Computed values

compound & space group & case & functional & remark & result & expt. \\
\hline
Dion–Jacobson layered perovskite CsLaNb$_2$O$_7$ & - & - & DFT-PBEsol & - & lattice constant a 3.879 Å; lattice constant c 11.25 Å; density 5.590 g/cm³; mean distance to the nearest neighbour 2.099 Å; shortest distance from La to its first shell of neighbours 2.667 Å; longest distance from La to its first shell of neighbours 2.743 Å & a = 3.908, c = 11.16 Å (296 K, diffraction) \\
Ga$_3$B$_3$N$_5$As & P3m1, trigonal & - & r2SCAN+rVV10 & - & volume 10.1 Å³/atom & - \\
TaSnS$_4$ & P-3m1, trigonal & - & MACE-MPA-0 (machine-learned potential) & doubtful: it includes the strain energy of another functional's geometry & energy of formation -0.54 eV/atom & - \\
ordered GeSe₀.₂₅S₀.₂₅Te₀.₅ & P2/m, no. 10 & - & DFT-PBEsol & - & density 5.958 g/cm³; mean distance to the nearest neighbour 2.788 Å; lattice constant a 6.931 Å; lattice constant b 4.024 Å; lattice constant c 6.966 Å; β of the conventional cell 109.6 ° & - \\
La2NiIn5Ga5 & I-4m2 & - & SevenNet-0 (machine-learned potential) & without LO-TO splitting & top optical phonon 220 cm-1 & - \\
AgAu$_2$ & Cmcm, orthorhombic & +0.5% biaxial strain parallel to (001) & PET-MAD-S 1.6 (machine-learned potential) & - & volume 17.7 Å³/atom & - \\
Ga$_3$Al$_3$N$_5$P & Cm, monoclinic & - & MACE-MPA-0 (machine-learned potential) & - & bulk modulus 135 GPa & - \\
InN & - & - & DFT-PBE & - & volume 16.3 Å³/atom & volume 15.39 Å³/atom (diffraction) \\
TiSe2 & - & sheet, on the lattice of SnSe2 & hybrid DFT (HSE06) & - & computed band gap 1.00 eV & - \\
HfTiO4 & R-3m & on the lattice of HfZrO4 & DFT-PBEsol & - & mean distance to the nearest neighbour 2.157 Å; mean distance from the Ti site to its 8 nearest neighbours 2.159 Å & - \\
Pd$_2$GeSi & Pmc2$_1$, orthorhombic & - & DFT-PBEsol & - & longest distance from Si to its first shell of neighbours 2.854 Å & - \\
CsAgO & I4/mmm & - & DFT-PBEsol & - & volume 26.3 Å³/atom & volume 26.96 Å³/atom (diffraction) \\
Rb$_3$NbSe$_4$ & I-42m, tetragonal & - & PET-OMat-S (machine-learned potential) & - & volume 46.9 Å³/atom & - \\
WMoSe2Te2 & P3m1 & -1.5% biaxial strain in the (0001) plane, other dimensions held & hybrid DFT (HSE06) & - & computed smallest direct gap 1.761 eV & - \\
In$_5$AlP$_6$ & Pm, monoclinic & - & DFT (LDA) & - & mean electron mass 0.06 m_e & - \\
zinc-blende TaN & - & - & optB86b-vdW & - & volume 13.3 Å³/atom & TaN (P6/mmm): volume 11.28 Å³/atom (diffraction) \\
moissanite-6H (SiC) & - & +0.8% biaxial strain parallel to (0001) & DFT-PBEsol & - & mean electron mass 0.50 m_e & unstrained SiC (6H, P63mc): electron mass 0.69 m_e \\
LuSi$_2$TaO$_8$ & I-4, tetragonal & - & MACE-MPA-0+D3(BJ) (machine-learned potential) & - & elastic constant C44 86.72 GPa; Poisson's ratio (Hill average) 0.298; longitudinal speed of sound in a polycrystal 7.006 km/s; transverse speed of sound in a polycrystal 3.757 km/s; elastic Debye temperature 583.2 K & - \\
In$_3$AlB$_2$N$_6$ & P31m, trigonal & - & PET-OMat-S (machine-learned potential) & - & lowest optical phonon at the zone centre (negative if imaginary) -167.2 cm⁻¹ & - \\
Cs$_2$BiSbO$_4$ & C2, monoclinic & - & DFT-PBE & - & energy of formation -1.41 eV/atom & - \\
ZnSiP2 & I-42d & on the lattice of ZnSiAs2 & DFT-PBEsol & - & mean distance to the nearest neighbour 2.374 Å; mean distance from the P site to its 4 nearest neighbours 2.405 Å & - \\
CrAl3O6 & R3 & at 6 GPa & DFT-PBE & - & lattice constant a 4.834 Å; lattice constant c 13.15 Å; density 4.286 g/cm³; mean distance to the nearest neighbour 1.873 Å; shortest distance from Cr to its first shell of neighbours 1.959 Å; longest distance from Cr to its first shell of neighbours 2.011 Å & - \\
InGaSe$_2$ & P4/mmm, tetragonal & +1.5% biaxial strain parallel to (001) & DFT-PBEsol & - & lattice constant a 4.032 Å; lattice constant c 5.568 Å; density 6.281 g/cm³; mean distance to the nearest neighbour 2.784 Å; shortest distance from Se to its first shell of neighbours 2.784 Å; longest distance from Se to its first shell of neighbours 2.851 Å & - \\
HfSnP$_2$I$_2$ & Pm, monoclinic & - & PBE+D3(BJ) & - & mean distance from the I site to its first shell of neighbours 2.959 Å & - \\
MgHfO$_3$ & P4mm, tetragonal & - & optB88-vdW & - & computed smallest direct gap 2.584 eV & - \\
L11 NiCu & R-3m, rhombohedral & +1.5% [0001] uniaxial strain & DFT-PBEsol & - & net moment 0.06 μB/atom & - \\
MgCdCu$_2$O$_4$ & P4mm, tetragonal & under 7.5 GPa & rev-vdW-DF2 & - & density of states within about 0.2 eV of the Fermi level 0.293 states/eV per atom & - \\
TaTiMo$_2$ & Cmm2, orthorhombic & - & DFT-PBEsol & - & density of states within about 0.2 eV of the Fermi level 1.091 states/eV per atom; mean Fermi velocity 3.700 10⁵ m/s; Drude plasma energy (mean over directions) 6.137 eV; resistivity times mean free path, ρλ (mean over directions) 6.680 10⁻¹⁶ Ω m² & - \\
CoFe & R-3m, rhombohedral & - & DFT-PBEsol & - & density 8.875 g/cm³; mean distance to the nearest neighbour 2.473 Å; lattice constant a 2.480 Å; lattice constant c 12.10 Å; shortest distance from Co to another atom 2.473 Å & CoFe (wairauite, Pm-3m): density 8.23 g/cm³ (calculated from X-ray cell) \\
Ta$_3$VO$_{10}$ & Pm, monoclinic & (001) in-plane biaxial strain of +1.6%, no out-of-plane cell relaxation & DFT-PBEsol & - & computed band gap 1.38 eV & - \\
InBSbAs & R3m, rhombohedral & - & vdW-DF-C09 & doubtful & mean Fermi velocity 11.45 10⁵ m/s & - \\
ThAu & Cmcm, orthorhombic & +0.5% biaxial strain parallel to (001) & DFT-PBEsol & - & density of states within about 0.2 eV of the Fermi level 1.063 states/eV per atom; mean Fermi velocity 3.343 10⁵ m/s; energy relative to the unstrained cell 0.407 meV/atom; mean in-plane stress, positive in tension 0.564 GPa & - \\